First-principles data

DFT (PBEsol) run on ThRh2 [Fd-3m, no. 227] finished: density = 13.51 g/cm^3, average nearest-neighbor distance ⟨dNN⟩ = 2.823 Å, cell parameter a = 7.552 Å, ⟨dNN⟩ (Rh site, 6-fold coordination) = 2.670 Å
PBE+D3(BJ) run on ordered ReS0.5Se1.5 [P-3m1, no. 164] finished: density = 9.665 g/cm^3, average nearest-neighbor distance ⟨dNN⟩ = 2.485 Å, cell parameter a = 3.171 Å, c-axis length = 25.30 Å, ⟨dNN⟩ (Re site, 6-fold coordination) = 2.504 Å
DFT (PBE) run on rock-salt thallous iodide, +0.5% biaxial strain parallel to (001) finished: density = 6.029 g/cm^3, average nearest-neighbor distance ⟨dNN⟩ = 3.558 Å, minimum distance from Tl to its nearest neighbors = 3.558 Å, distance from Tl to its farthest first-shell neighbor = 3.581 Å, out-of-plane strain ε⊥ for the (001) orientation = -0.135 % [expt.: unstrained TlI (yellow rhombic, Cmcm): density = 7.1 g/cm³]
DFT (PBEsol) run on PbFeO3 [Pm-3m, no. 221] finished: density = 9.241 g/cm^3, average nearest-neighbor distance ⟨dNN⟩ = 2.070 Å, cell parameter a = 3.823 Å, ⟨dNN⟩ (Pb site, 12-fold coordination) = 2.704 Å
DFT (PBEsol) run on In3AlGaP5 [Cm, no. 8] finished: density = 4.267 g/cm^3, average nearest-neighbor distance ⟨dNN⟩ = 2.417 Å, cell parameter a = 20.94 Å, unit cell dimension b = 4.030 Å, c-axis length = 5.713 Å, conventional unit-cell parameter β = 105.8 °
DFT (PBEsol) run on LaCuPS [P4/nmm, no. 129] finished: density = 6.001 g/cm^3, average nearest-neighbor distance ⟨dNN⟩ = 2.625 Å, cell parameter a = 3.933 Å, c-axis length = 9.496 Å, ⟨dNN⟩ (Cu site, 4-fold coordination) = 2.393 Å
DFT (PBE) run on KYO2 [R-3m, no. 166] finished: density = 4.051 g/cm^3, average nearest-neighbor distance ⟨dNN⟩ = 2.442 Å, cell parameter a = 3.479 Å, c-axis length = 18.77 Å, ⟨dNN⟩ (Y site, 6-fold coordination) = 2.318 Å [expt.: a = 3.47, c = 18.6 Å (α-NaFeO2 type)]
DFT (PBEsol) run on TiNbGe2Si2 [F222, no. 22] finished: density = 6.356 g/cm^3, average nearest-neighbor distance ⟨dNN⟩ = 2.575 Å, cell parameter a = 4.889 Å, unit cell dimension b = 8.428 Å, c-axis length = 8.679 Å, ⟨dNN⟩ (Nb site, 10-fold coordination) = 2.734 Å
DFT (PBE) run on NaAuO2 [C2/m] finished: density = 7.374 g/cm^3, average nearest-neighbor distance ⟨dNN⟩ = 2.135 Å, cell parameter a = 6.840 Å, unit cell dimension b = 3.050 Å, c-axis length = 6.240 Å, conventional unit-cell parameter β = 119.3 °
DFT (r2SCAN) run on TiTaRuAl [P4mm, no. 99] finished: density = 9.314 g/cm^3, average nearest-neighbor distance ⟨dNN⟩ = 2.701 Å, cell parameter a = 2.959 Å, c-axis length = 7.266 Å, ⟨dNN⟩ (Al site, 14-fold coordination) = 3.006 Å
DFT (PBEsol) run on cubic SrNbO3 finished: density = 5.849 g/cm^3, average nearest-neighbor distance ⟨dNN⟩ = 2.176 Å, cell parameter a = 4.018 Å, ⟨dNN⟩ (Nb site, 6-fold coordination) = 2.009 Å [expt.: a = 4.02 Å (cubic perovskite)]
DFT (PBEsol) run on niobium monophosphide (NbP) [I41md, no. 109] finished: density = 6.621 g/cm^3, average nearest-neighbor distance ⟨dNN⟩ = 2.517 Å, cell parameter a = 3.319 Å, c-axis length = 11.28 Å, ⟨dNN⟩ (Nb site, 6-fold coordination) = 2.521 Å [expt.: density = 6.5 g/cm³ (tetragonal, 298 K), a = 3.334, c = 11.378 Å (β, NbAs type)]
DFT (r2SCAN) run on Sr2CrMoO8 [I-4m2] (remark: doubtful) finished: density = 3.850 g/cm^3, average nearest-neighbor distance ⟨dNN⟩ = 1.851 Å, cell parameter a = 7.624 Å, c-axis length = 6.695 Å, ⟨dNN⟩ (Sr site, 8-fold coordination) = 2.601 Å
DFT (PBE) run on Y3PbC [Pm-3m, no. 221] finished: density = 6.788 g/cm^3, average nearest-neighbor distance ⟨dNN⟩ = 2.662 Å, cell parameter a = 4.917 Å, ⟨dNN⟩ (Y site, 2-fold coordination) = 2.458 Å
DFT (PBE) run on ordered CdS0.2Te0.8 [I4/mmm, no. 139] finished: density = 6.661 g/cm^3, average nearest-neighbor distance ⟨dNN⟩ = 2.885 Å, cell parameter a = 4.240 Å, c-axis length = 30.64 Å, ⟨dNN⟩ (Cd site, 6-fold coordination) = 3.026 Å
DFT (PBE) run on CuGaSi [P-43m] finished: density = 5.465 g/cm^3, average nearest-neighbor distance ⟨dNN⟩ = 2.475 Å, cell parameter a = 5.810 Å